Computed values

Task: estimate the GGA-PBEsol result for Pt₂NiAl₄ in R3̄m.
Answer: B_0 164 GPa

Task: estimate the GGA-PBEsol result for Ga₃AlPSb₃ in P3m1.
Answer: B_0 58 GPa

Task: estimate the GGA-PBEsol result for Mg₂SiGeO₆ in C2/m.
Answer: B_0 194 GPa

Task: estimate the SevenNet-l3i5 (machine-learned potential) result for ZnGaNO in Pmc21.
Answer: B_0 148 GPa

Task: estimate the PET-MAD-S 1.6 (machine-learned potential) result for MgYPt₂ in P4/mmm (remark: doubtful: it relaxed to a cell whose proportions differ from the given one's by over 8%).
Answer: B_0 104 GPa

Q: What does MACE-MPA-0 (machine-learned potential) give for AuAsO₄ in I4̄?
A: The B_0 is 36 GPa.

Task: estimate the r²SCAN result for Mg₃RuPd₂In₂Ge in Amm2.
Answer: B_0 99 GPa

Q: What does GGA-PBEsol give for Ag₂In₄AsPTe₄ in C222 (remark: doubtful: it relaxed to a cell whose proportions differ from the given one's by over 8%)?
A: The B_0 is 49 GPa.

Q: What does r²SCAN give for geikielite (magnesium titanate) in R3̄?
A: The B_0 is 182 GPa.
As measured, MgTiO3 (R-3) has a bulk modulus of 161 GPa (single crystal, high-pressure single-crystal X-ray diffraction).

Task: estimate the PET-MAD-S 1.6 (machine-learned potential) result for Al₃GaS₂Se₄ in P1.
Answer: B_0 33 GPa

Task: estimate the MACE-MPA-0 (machine-learned potential) result for Cd₃HgMg₂O₆ in P1.
Answer: B_0 96 GPa

Q: What does GGA-PBEsol give for Rb2LiLuCl6 in Fm-3m?
A: The B_0 is 24 GPa.

Task: estimate the PET-MAD-S 1.6+D3(BJ) (machine-learned potential) result for arsenic tritelluride (As₂Te₃) in C2/m.
Answer: B_0 36 GPa
Experimentally, As2Te3 (R-3m) has a bulk modulus of 37 GPa (295 K, synchrotron powder XRD in a diamond anvil cell).

Q: What does GGA-PBEsol give for BaSn₂O₃ in C2/c?
A: The B_0 is 44 GPa.

Task: estimate the r²SCAN result for Mn₂Fe₄Pt₃Ni₃ in P4mm.
Answer: B_0 180 GPa

Task: estimate the GGA-PBEsol result for Mg₂Pd₃Sn in P3̄m1.
Answer: B_0 122 GPa

Task: estimate the MACE-MPA-0 (machine-learned potential) result for Ta₂ReMn in Pmma.
Answer: B_0 309 GPa

Q: What does PET-MAD-S 1.6 (machine-learned potential) give for GaIn₅P₃Sb₃ in Pmm2?
A: The B_0 is 53 GPa.

Q: What does PET-OMat-S (machine-learned potential) give for TiNi₂ in P6₃/mmc?
A: The B_0 is 183 GPa.

Q: What does PET-OMAD-S (machine-learned potential) give for Pt₇Cu₂ in P3̄1m?
A: The B_0 is 242 GPa.

Task: estimate the GGA-PBEsol result for YSbS₃ in P2₁/m.
Answer: B_0 64 GPa

Q: What does EAM (force field) give for Fe₄Co₆NiPd₅ in P1̄?
A: The B_0 is 171 GPa.

Task: estimate the PET-OMAD-S (machine-learned potential) result for Ag₄AlGa₃S₈ in C2.
Answer: B_0 69 GPa

Task: estimate the PET-OMAD-S (machine-learned potential) result for Pb₂Cd₂SnSe₅ in R3̄m.
Answer: B_0 56 GPa